Calculated properties

Formula, Symmetry, System, Method, Remark, Result, measured
L12 HfPt3, No. 221, -, HSE06, -, V/N 16 Å^3/atom, HfPt3 (P63/mmc): volume = 15.83 Å³/atom (diffraction)
Pb2GaNbO6, No. 87, -, HSE06, -, E_f -1.9 eV/atom, -
ZrHfZn, No. 107, -, LDA, -, Debye characteristic temperature from elastic data 255.8 K, -
NbCoMo4, Cmm2, -, r²SCAN, "doubtful: a missing or small moment may come from starting with too little spin, or none", ρ 9.844 g cm⁻³; average nearest-neighbour interatomic distance 2.588 angstrom; cell parameter a 3.237 angstrom; unit-cell parameter b 4.317 angstrom; c 12.93 angstrom; mean distance d_avg of the 8 nearest atoms from the Co site 2.590 angstrom, -
Ba3La, No. 65, lattice fixed to that of Ba3Sr, HSE06, -, lowest Γ-point phonon frequency excluding acoustic modes (imaginary reported as negative) 16.92 cm⁻¹, -
TaNb6Pd, Pm-3, -, r²SCAN, doubtful, electron-phonon coupling constant λ 1.968; mean free path l_e of conduction electrons at 300 K 0.808 nm, -
TiTaNbMo3, No. 35, -, r²SCAN, -, cell parameter a 3.216 angstrom; unit-cell parameter b 4.615 angstrom; c 13.26 angstrom; ρ 10.29 g cm⁻³; average nearest-neighbour interatomic distance 2.719 angstrom, -
SrSnS2, P4/mmm, -, PBEsol, -, incompressibility 58 GPa, -
ordered Y2Se1.5S1.5, No. 26, -, PBEsol, -, E_f -2.0 eV/atom, -
As4S3O, No. 1, "(001) biaxial strain, ε = +1.5%", rVV10, -, V/N 23 Å^3/atom, -
titanium(II) sulfide (TiS), No. 194, +4.5% [11-20]/[1-100] shear strain, r²SCAN, without LO-TO splitting, highest phonon wavenumber at q = 0 (without LO–TO splitting) 346 cm⁻¹, -
FeRu2Al, No. 166, -, PBEsol+SOC, -, net spin moment 0.0 μ_B/atom, -
LuPt, No. 63, -, PBEsol, without LO-TO splitting, highest phonon wavenumber at q = 0 (without LO–TO splitting) 140 cm⁻¹, -
GaVO4, Cmcm, -, LDA, -, direction-averaged hole mass m_h (harmonic mean) 1.718 m0, -
SrAsH, No. 11, "+1.6% (010) biaxial strain, out-of-plane dimension fixed", PET-OMAD-S (machine-learned potential), -, strain energy 2.687 meV/atom; avg. in-plane stress (+ = tension) 1.198 GPa, -
ordered Sc0.5Al0.5N, No. 160, +3% uniaxial strain parallel to [0001], GLLB-SC, -, computed direct band gap 5.483 eV, -